DFT results

With HSE06, we obtain for Li₂TlBiCl₆ (lithium thallium bismuth chloride) [No. 148] a calculated maximum gap around the Fermi energy of 4.250 eV and a calculated occupied-unoccupied gap of 4.250 eV.
Calculations on the neutral point defect Te_Cd in CdHg₃Se₃Te [No. 160] (32-atom cell) with PBE0-1/3 (remark: doubtful) yield a calculated maximum gap around the Fermi energy of 1.458 eV, a calculated occupied-unoccupied gap of 1.458 eV and a net magnetic moment of the simulation cell (spin only) of 0.000 μB.
Calculations on ScGa₃Al₂N₆ (scandium gallium aluminum nitride) [No. 115] with MGGAC yield a calculated maximum gap around the Fermi energy of 3.169 eV and a calculated occupied-unoccupied gap of 3.169 eV.
Calculations on Zn substituting for Al (site 1 of 4) in Al7PSb6 [I-4m2] (1 in 14) with HSE06 yield a calculated maximum gap around the Fermi energy of 1.040 eV and a calculated occupied-unoccupied gap of 0.000 eV.
Calculations on the point defect Ti_Al (site 3 of 4) in ordered AlP₀.₂₅As₀.₇₅ [No. 31] (1 in 16) with r2SCAN+D3(BJ)-ATM (remark: doubtful) yield a calculated maximum gap around the Fermi energy of 0.508 eV and a calculated occupied-unoccupied gap of 0.260 eV.
Calculations on Ag2B2MnO6 [R-3] with DD-RSH-CAM yield a calculated maximum gap around the Fermi energy of 2.921 eV, a calculated occupied-unoccupied gap of 2.921 eV and a largest on-site spin moment of 3.316 μB.
Measurements on undoped Mg2PN3 (Cmc21) find a band gap of 5.0 eV (powder, diffuse reflectance). Calculations on the point defect Fe_P in wurtzite-derived Mg₂PN₃ (1 in 6) with r2SCAN+rVV10 yield a calculated maximum gap around the Fermi energy of 1.443 eV and a calculated occupied-unoccupied gap of 0.436 eV.
As measured, Mg0.5Zn0.5O (alloy) has a band gap of 4.5 eV (film, metastable solid solution). With HSE06, we obtain for N substituting for O (next to 4 Mg and 2 Zn) in MgZnO2 [P2/m] (1 in 16) a calculated maximum gap around the Fermi energy of 2.473 eV, a calculated occupied-unoccupied gap of 0.000 eV, a net magnetic moment of the simulation cell (spin only) of 1 μB and a largest on-site spin moment of 0.461 μB.
Measurements on SrO (Fm-3m) find a band gap of 5.8 eV. With B1WC, we obtain for rock-salt SrO [Fm-3m] a calculated maximum gap around the Fermi energy of 4.564 eV and a calculated occupied-unoccupied gap of 4.564 eV.
In the lab, GeSe2 (amorphous) shows an optical gap of 2.2 eV (optical absorption). Calculations on GeSe2 [I-42d] with evGW0@PBEsol yield a calculated maximum gap around the Fermi energy of 2.624 eV and a calculated occupied-unoccupied gap of 2.624 eV.
With HSE06, we obtain for a neutral Zn-on-Cd antisite in MgCdZn2Te4 [Pm] (32-atom cell) a calculated maximum gap around the Fermi energy of 1.992 eV and a calculated occupied-unoccupied gap of 1.992 eV.
With rVV10, we obtain for the neutral point defect Va_Ga (site 3 of 3) in InGa₃Al₄Se₈ (indium gallium aluminum selenide) [No. 156] (48-atom cell) a calculated maximum gap around the Fermi energy of 0.463 eV and a calculated occupied-unoccupied gap of 0.000 eV.